Simulation summary

YAl5N6 (C2/m); PBE; calculated band gap: 1.82 eV
lanthanum fluoride (LaF3) (Pnma), [100] axis strained uniaxially by +1%; PBE; calculated band gap: 6.20 eV; vs observed: unstrained LaF3 (P-3c1): band gap = 11.2 eV (at an unstated temperature)
LiMg2 (P6_3/mmc), [0001] axis strained uniaxially by +2%; PW91; calculated band gap: 0.00 eV
sodium niobate (NaNbO3) (R3m), +1.5% (0001) biaxial strain, out-of-plane dimension fixed; WC; calculated band gap: 2.52 eV; vs observed: unstrained NaNbO3 (Pbcm): band gap = 3.28 eV (approximate)
Al3InP4 (P-43m), -0.5% biaxial strain in the (001) plane; HSE06@PBE; calculated band gap: 2.38 eV
nevskite (bismuth monoselenide), +0.5% (0001) biaxial strain; LDA; calculated band gap: 0.00 eV
ordered Sn0.5Ge0.5S1.5Se0.5 (P1), -1.5% (001) biaxial strain; HSE06@PBE; calculated band gap: 2.85 eV
ordered WS0.5Se0.5Te (P3m1), under an applied pressure of 2 GPa; GW (G0W0 from PBE); calculated band gap: 0.91 eV
TiO2 (P3121); r2SCANh; calculated band gap: 4.74 eV; vs observed: TiO2 (phase not stated): band gap = 3.0 eV (bulk)
W2MoSi6 (C222), +3% biaxial strain in the (001) plane, other dimensions held; LDA; calculated band gap: 0.00 eV
NiWO4 (P2/c), +1% uniaxial strain along [100]; B3LYP (remark: not the ground state); calculated band gap: 3.48 eV; vs observed: unstrained NiWO4 (monoclinic wolframite, P2/c): band gap = 3.0 eV (powder, 300 K, optical absorption)
nickel dioxide (NiO2), ultrathin sheet, +1.5% in-plane biaxial strain; HSE06 (remark: doubtful: the step to a band edge, which was taken from another method's bands, may not hold here); calculated band gap: 2.85 eV
ordered Ba0.5Sr0.5PtO3 (P-6m2), under an applied pressure of 5 GPa; HSE03; calculated band gap: 3.08 eV
Ta3Nb3CN2 (P3m1), -0.75% biaxial strain in the (0001) plane; LDA; calculated band gap: 0.00 eV
ordered Ba0.5Sr0.5ZrO3 (Amm2), +2.4% (100) biaxial strain, out-of-plane dimension fixed; HSE06@PBE; calculated band gap: 5.12 eV
TiMoSi4 (F222); rSCAN; calculated band gap: 0.00 eV
Zr2AgNi (P4/mmm); r2SCAN; calculated band gap: 0.00 eV
ordered Ge0.25Si0.75O2 (Cmmm), -1.6% (001) biaxial strain; HSE06@PBE; calculated band gap: 6.15 eV
ordered AlSe0.5S0.5 (P-6m2), ordered, space group P-6m2, 0% unlike pairs; HSE06@PBE; calculated band gap: 2.03 eV
ordered Ga0.8Al0.2As (I-4); PBE; calculated band gap: 0.75 eV; vs observed: Ga0.8Al0.2As (alloy, F-43m): band gap = 1.7 eV (film, host layers of quantum well solar cell)
diphosphorus trisulfide (P2S3) (P2_1/c); HSE06@PBE; calculated band gap: 2.21 eV
La2ScAlO6 (I4/m); PBEsol; calculated band gap: 3.45 eV
altaite (lead telluride), [001] axis strained uniaxially by +1.2%; GW (G0W0 from PBE); calculated band gap: 1.07 eV; vs observed: unstrained PbTe (Fm-3m): band gap = 0.32 eV (298 K)
RbKNb2O6 (P4/mmm), +0.8% uniaxial strain along [001]; PBEsol; calculated band gap: 1.48 eV
ordered Ga0.5Al1.5O3 (R32); HSE06@PBE; calculated band gap: 6.29 eV; vs observed: Ga0.5Al1.5O3 (alloy, R-3c): band gap = 7.88 eV (film, XPS energy-loss onset)
ordered GaTe0.5Se0.5 (P3m1), +0.8% (0001) biaxial strain; r2SCAN+D3(BJ); calculated band gap: 0.63 eV; vs observed: GaTe0.5Se0.5 (alloy, monoclinic, C2/m): band gap = 1.8 eV (nanostructure, photoluminescence)
ordered SnS1.5Se0.5 (Cm), ordered, space group Cm, 38% unlike pairs; HSE06@PBE; calculated band gap: 1.46 eV
2H-WSSe (P6_3mc), -1% (0001) biaxial strain; HSE06@PBE; calculated band gap: 1.39 eV; vs observed: WSSe (P3m1): optical gap = 1.9 eV (film, 1 layer, 0 K, photoluminescence)
ordered Sn0.375Si0.625 (Amm2); PBE0; calculated band gap: 1.08 eV
ZrSnSe4 (P2/m); SCAN; calculated band gap: 0.00 eV
C15 NaPt2 (Fd-3m), under an applied pressure of 2.5 GPa; WC; calculated band gap: 0.00 eV
RuCo (Pm), +0.75% (001) biaxial strain; LDA; calculated band gap: 0.00 eV